Ca2CuZn2P3 (P63/mmc) by HSEsol => total magnetic moment per atom 0.00 μB/atom
SiBCP (P3m1) by DFT-PBE => ρ 3.05 g/cm³, cohesive energy E_c 5.81 eV per atom, density of states at the Fermi level 0.05 per eV per atom
MgSnN2 (R-3m) by hybrid DFT (HSE06) => theoretical minimum direct energy gap 3.36 eV [experiment: MgSnN2 (alloy, Fm-3m): band gap = 2.3 eV]
Ba2VWO6 (Fm-3m), transition: Néel by r2SCAN+U fit to orders => T_N^MF (total-energy mapping) 136 K, θ_CW (fit to energies of magnetic configurations) -365 K, spin-wave bandwidth (total-energy mapping method) 44 meV, magnon velocity from energy mapping 27.3 km/s